According to DFT-PBEsol, tetragonal RbCdP [P4/nmm, no. 129] has a directional harmonic mean hole mass ⟨1/m$_{h}$*⟩⁻¹ of 0.463 m_0, an isotropic shear modulus μ (Hill approximation) of 17.37 GPa, an E$_{Hill}$ of 43.17 GPa, a second-order elastic constant C$_{11}$ of 69.21 GPa and a second-order elastic constant C$_{12}$ of 13.96 GPa.

According to PET-OMAD-S (machine-learned potential), orthorhombic Cs$_{2}$HgClBr$_{3}$ [Immm, no. 71] has an atomic volume of 37.2 Å3/atom.

According to WC, LiRhS2 [P-3m1] has a calculated bandgap energy of 0.76 eV.

At the hybrid DFT (HSE06) level, orthorhombic EuMg$_{2}$Au [Cmcm, no. 63] shows an atomic volume of 25.7 Å3/atom.

According to DFT-PBEsol, rhombohedral YMg$_{2}$SbO$_{6}$ [R3, no. 146] (constrained to the YCd$_{2}$SbO$_{6}$ lattice) (remark: without LO-TO splitting) has an ω$_{max}$(Γ) of 603 cm⁻¹.

At the WC level, orthorhombic BeZnTe$_{2}$ [Pmn2$_{1}$, no. 31] (uniaxial [001] strain of +2.4%, laterally clamped) shows a calculated direct gap E$_{g}$,dir of 1.891 eV.

According to DFT-PBEsol, Mg2GeO4 [Fddd] has a formation enthalpy of -2.34 eV/atom.

At the rVV10 level, orthorhombic Sn$_{3}$ZnO$_{4}$ [Amm2, no. 38] (-3% biaxial strain in (001), no Poisson relaxation) shows an elastic strain energy of 17.74 meV/atom and an average of the two in-plane principal stresses (tension taken as positive) of -5.474 GPa.

At the PET-MAD-S 1.6+D3(BJ) (machine-learned potential) level, spinel TiS$_{2}$ shows a wavenumber of the lowest-lying optical phonon at the Brillouin zone centre (negative if imaginary) of 104.3 cm⁻¹.

According to DFT-PBEsol, orthorhombic W$_{3}$Ru [Immm, no. 71] (constrained to the V$_{3}$Ru lattice) has an electronic density of states near the Fermi level (within about 0.2 eV) of 0.703 states/eV per atom and a mean Fermi velocity ⟨v$_{F}$⟩ of 5.349 10⁵ m/s.

At the r²SCAN+rVV10 level, rhombohedral V$_{2}$C [R-3m, no. 166] shows an atomic volume of 10.9 Å3/atom. As measured, V2C (Pbcn) has a volume of 10.99 Å³/atom (diffraction).

According to DFT-PBEsol, cubic Mg$_{3}$Ca [Pm-3m, no. 221] has a wavenumber of the lowest-lying optical phonon at the Brillouin zone centre (negative if imaginary) of 142.7 cm⁻¹, a λ$_{ep}$ of 0.309 and a conduction-electron mean free path at room temperature of 12.78 nm.

At the PET-OMat-S (machine-learned potential) level, tetragonal NiCu$_{4}$Al$_{5}$ [P4/mmm, no. 123] (remark: without LO-TO splitting) shows an ω$_{max}$(Γ) of 335 cm⁻¹.

At the BEEF-vdW level, trigonal BaCaZn$_{2}$Cd$_{2}$ [P-3m1, no. 164] shows a formation enthalpy of -0.30 eV/atom.

At the PET-OMAD-S (machine-learned potential) level, hexagonal diamond Si [P6$_{3}$/mmc, no. 194] ((10-10) in-plane biaxial strain of +1.5%) shows a mean phonon thermal conductivity κ$_{ph}$ at a temperature of 300 K of 89.33 W/mK, a lattice thermal conductivity κ$_{⊥}$ (normal to c) at room temperature of 91.48 W/mK, a κ$_{L}$ along the c axis at room temperature of 85.01 W/mK and an average κ$_{L}$ at room temperature (isotopically pure) of 93.67 W/mK. Experiment gives unstrained Si (Fd-3m) a thermal conductivity of 146 W/(m K) (295 K, time-domain thermoreflectance). Experiment gives unstrained Si (cubic, Fd-3m) a thermal conductivity of 1.56 W/(cm K). Experiment gives unstrained Si (diamond, Fd-3m) a thermal conductivity of 1.48 W/(cm K) (300 K).

According to r²SCAN+D3(BJ), rhombohedral Sb$_{2}$Se$_{2}$Te [R-3m, no. 166] has an atomic volume of 28.7 Å3/atom. Experiment gives Sb2Se2Te (R3m) a volume of 28.79 Å³/atom (diffraction).

According to PET-OMat-S (machine-learned potential), cubic Co$_{3}$NiMn$_{4}$ [Im-3m, no. 229] has a polycrystalline transverse sound velocity of 3.282 km s⁻¹ and a Debye temperature from elastic wave velocities of 477.3 K.

At the DFT (r2SCAN) level, orthorhombic FrPtH [Cmcm, no. 63] shows a calculated bandgap energy of 0.69 eV.

According to DFT (r2SCAN), tetragonal BaAgSi$_{3}$ [I4mm, no. 107] has a density ρ of 5.213 g/cc, an average nearest-neighbor distance ⟨d$_{NN}$⟩ of 2.732 Å, a cell parameter a of 4.491 Å, a cell length c of 10.41 Å and a mean distance between the silver site and the 5 closest atoms of 2.604 Å.

According to hybrid DFT (HSE06), tetragonal SrLaPd$_{2}$ [P4/mmm, no. 123] (remark: doubtful: it includes the strain energy of another functional's geometry) has a formation enthalpy of -0.80 eV/atom.

According to DFT-PBEsol, monoclinic Ga$_{4}$SeS$_{3}$Te$_{2}$ [Cm, no. 8] has a calculated bandgap energy of 1.83 eV.

At the HSE12 level, tetragonal TaCuAg [P4/nmm, no. 129] shows an electronic density of states near the Fermi level (within about 0.2 eV) of 0.361 states/eV per atom.

According to DFT (r2SCAN), trigonal AlBNP [P3m1, no. 156] (uniaxial strain ε = -1% along [1-100]) has an average strain perpendicular to the loading direction of 0.161 %.

At the DFT (r2SCAN) level, tetragonal VFe$_{2}$Ni [P4/mmm, no. 123] (external pressure of 2.5 GPa) (remark: doubtful) shows an electronic density of states near the Fermi level (within about 0.2 eV) of 0.520 states/eV per atom, a mean Fermi velocity ⟨v$_{F}$⟩ of 3.558 10⁵ m/s, a near-E$_{F}$ spin polarization of -88.33 % and a maximum site-projected spin moment of 2.411 μ_B.